NbS2 in P63mc, sheet, 1 layer / LDA (VWN) / density of states N(E) averaged over approximately E_F ± 0.2 eV: 0.601 states/eV per atom
TeZn(1 1 0) surface, 19.3 Å film / DFT-PBE / E_vac − E_VBM: 5.10 eV [experiment: ionisation energy = 5.76 eV ((110) face)]
O₃SnZn(0 0 1) surface in C2/m, No. 12, 18.0 Å film / DFT-PBE / specific surface energy: 0.57 J/m^2
ordered Si₀.₅Ge₀.₂₅Sn₀.₂₅ in P3m1, No. 156 / DFT-PBEsol / lattice parameter along the a axis: 4.044 Å / cell parameter along the c axis: 6.745 Å / crystal density: 4.302 g cm⁻³ / average nearest-neighbour interatomic distance: 2.450 Å / minimum interatomic distance excluding H atoms: 2.401 Å
BC8 Si(1 1 0) surface, 9.4 Å film, hydrogen-capped / DFT-PBE / nucleus-to-nucleus film thickness excluding hydrogen atoms: 9.143 Å / minimum interatomic distance excluding H atoms: 2.317 Å
Se₅TeW₃, two-dimensional (2D) nanosheet / DFT-PBEsol / average nearest-neighbour interatomic distance: 2.543 Å / thickness between the outermost atoms: 3.564 Å / lattice parameter along the a axis: 5.723 Å / avg. distance from Te to its 3 NNs: 2.705 Å / avg. distance from Se to its 3 NNs: 2.525 Å
TiC in R-3m, under +3% of biaxial strain in the (111) plane / optB86b-vdW / density of states N(E) averaged over approximately E_F ± 0.4 eV: 0.159 states/eV per atom
tetragonal Fe2As in P4/nmm, (100) surface, 5.5 Å film / DFT-PBE / specific surface energy: 1.37 J/m^2
MnP-type PdSi(0 1 0) surface, 6.9 Å film / DFT-PBE / density of states N(E) averaged over approximately E_F ± 0.2 eV: 0.371 states/eV per atom
ordered CdS₀.₅Se₀.₅ in P3m1, No. 156, antimony substituting for selenium (site 1 of 3), 1 in 9 / DFT-PBEsol (remark: doubtful: the moment doesn't fit the electron count, so bands are partly filled on this k-mesh) / M_tot per cell: 0.556 μB / largest local magnetic moment (spin contribution): 0.110 μB
GeNiPd(1 0 0) surface in Pmn2₁, No. 31, 3.9 Å film / DFT-r2SCAN / density of states N(E) averaged over approximately E_F ± 0.2 eV: 0.829 states/eV per atom
Ga₂InP₃ in P3m1, No. 156 / PET-OMat-S (machine-learned potential) / cell volume per atom: 22.7 A^3/atom
BGeLiO₄ in I-4, No. 82, magnesium substituting for lithium, under -1.2% of biaxial strain in the (001) plane, 1 in 8 / DFT-r2SCAN / substitutional energy: 2.13 eV
Cd4TeS3 in P-43m / RPBE / cell volume per atom: 29.7 A^3/atom
CGeSi₃Sn in P1, No. 1 / DFT-PBE (remark: doubtful: it includes the strain energy of another functional's geometry) / mixing enthalpy with respect to Cm Si₃Ge₂Sn and Cm Si₃C₂Sn: -3.806 meV atom⁻¹
Pb₃Se₂Te in P-3m1, No. 164, gallium substituting for lead (next to 3 Se and 3 Te), under -1.5% of biaxial strain in the (0001) plane ({111} on the underlying cubic axes), 16.7% Ga / AM05 (remark: doubtful) / M_tot per cell: 0.001 μB / largest local magnetic moment (spin contribution): 0.000 μB